Computed values

* HgCd3STe3 [R3m]: MACE-MPA-0 (machine-learned potential) (remark: without LO-TO splitting) ω$_{max}$(Γ) 242 cm⁻¹
* KCdCrBr6 [P312], -1% biaxial strain in the (0001) plane: SevenNet-l3i5 (machine-learned potential) energy relative to the unstrained structure 0.790 meV per atom, ⟨σ$_∥$⟩ (tension positive) -0.368 GPa
* S [P2$_1$/c], under an applied pressure of 6 GPa: HSE06+D3 calculated E$_{gap}$ 2.73 eV [experiment: S (Fddd) at ambient pressure: band gap 2.65 eV (direct)]
* Ag$_2$MgGeS$_4$ [I$\bar{4}$2m], constrained to the K$_2$MgGeS$_4$ lattice: B1WC calculated E$_{gap}$ 1.39 eV
* RbAg2AuS2 [C2/m], C2/m order with 33% unlike pairs: r2SCAN-L (remark: doubtful: it includes the strain energy of another functional's geometry) heat of formation -0.51 eV per atom
* MgHg$_2$Zn$_3$Te$_6$ [Pmm2]: PET-OMat-S (machine-learned potential) Hill-averaged shear modulus G$_H$ 16.69 GPa, Young's modulus (Voigt–Reuss–Hill average) 43.59 GPa, ν$_{VRH}$ 0.306, longitudinal sound speed in the polycrystalline material 3.190 km/s, transverse elastic wave velocity in the polycrystal 1.686 km/s, Debye temperature Θ$_D$ from the average sound velocity 175.5 K
* Cs$_2$BaIrO$_4$ [I$\bar{4}$m2]: vdW-DF-C09 (remark: not the ground state) max. atomic spin moment m$_s$ 1.515 μ_B
* WRu2Al6 [Fmmm]: PET-OMat-S (machine-learned potential) (remark: without LO-TO splitting) ω$_{max}$(Γ) 392 cm⁻¹
* Mo$_3$NbC$_2$N$_2$ [R$\bar{3}$m]: PBEsol density of electronic states g(E) within roughly 0.2 eV on either side of the Fermi level 0.552 states/eV per atom
* AgCu$_4$NiSn$_2$ [Pmm2], uniaxially strained by -3% along [010]: r²SCAN density of electronic states g(E) within roughly 0.2 eV on either side of the Fermi level 0.328 states/eV per atom, energy relative to the unstrained structure 5.195 meV per atom, uniaxial stress σ (positive in tension) -3.985 GPa
* ZnSiN$_2$ [R3m]: PET-MAD-S 1.6 (machine-learned potential) (remark: without LO-TO splitting) ω$_{max}$(Γ) 1014 cm⁻¹
* diamond cubic Sn: OFR2 density of electronic states g(E) within roughly 0.2 eV on either side of the Fermi level 0.035 states/eV per atom
* Ga$_3$Al$_5$As$_8$ [Cm], Cm ordering, 50% unlike pairs: HSE06@PBE calculated E$_g$ (direct) 1.801 eV
* Zr6C [P-31m]: PBEsol C33 175.2 GPa, C44 42.00 GPa, ν$_{VRH}$ 0.304, longitudinal sound speed in the polycrystalline material 5.133 km/s, transverse elastic wave velocity in the polycrystal 2.722 km/s, Debye temperature Θ$_D$ from the average sound velocity 331.3 K
* Mn$_2$IrCo$_2$PdGa$_2$ [P$\bar{4}$m2], under an applied pressure of 8 GPa: optB86b-vdW net spin moment 1.13 Bohr magnetons per atom
* CoS$_2$O$_7$ [P$\bar{1}$]: PBEsol max. atomic spin moment m$_s$ 2.633 μ_B
* Mg2TiSiN4 [Pmn21], +0.5% biaxial strain in the (001) plane: HSE06 lattice constant a 6.396 Å, b-axis length 5.712 Å, unit cell dimension c 5.018 Å, ρ$_{calc}$ 3.272 g/cm3, avg. NN distance r$_{NN}$ 1.842 Å, minimum first-shell coordination distance d$_{min}$ of Mg 2.039 Å
* Hf$_6$PtAl$_2$ [P$\bar{6}$2m], uniaxially strained by -0.8% along [1$\bar{1}$00]: r²SCAN lattice constant a 7.861 Å, unit cell dimension c 3.340 Å, ρ$_{calc}$ 12.19 g/cm3, avg. NN distance r$_{NN}$ 2.818 Å, minimum first-shell coordination distance d$_{min}$ of Al 2.917 Å, longest Al–neighbour distance in the first coordination sphere 2.941 Å [experiment: unstrained Hf6PtAl2 (P-62m): a = 7.905, c = 3.344 Å (polycrystal, X-ray powder diffraction)]
* Cu$_2$CdSiO$_2$Te$_2$ [C2]: HSE12 calculated E$_g$ (direct) 2.009 eV, median photon energy hν for optical transitions 5.538 eV
* Mo$_2$V$_2$STe$_7$ [P3m1], uniaxially strained by +1% along [0001], zero transverse strain: TASK calculated E$_{gap}$ 0.00 eV
* Hf$_3$TiS$_8$ [R$\bar{3}$m]: r2SCAN+SOC reciprocal of the direction-averaged inverse hole effective mass 0.340 m0
* Hf$_2$InTe$_4$ [P2/m]: PBEsol average volume per atom 31.8 Å3/atom
* LiIn2BiSe2 [I-4m2]: PET-MAD-S 1.6 (machine-learned potential) Hill-averaged shear modulus G$_H$ 16.34 GPa, Young's modulus (Voigt–Reuss–Hill average) 42.27 GPa, C11 62.81 GPa, C12 20.88 GPa, C13 25.96 GPa, C33 40.57 GPa
* Ni$_8$GaGe$_2$ [Immm]: PET-OMat-S (machine-learned potential) average volume per atom 11.9 Å3/atom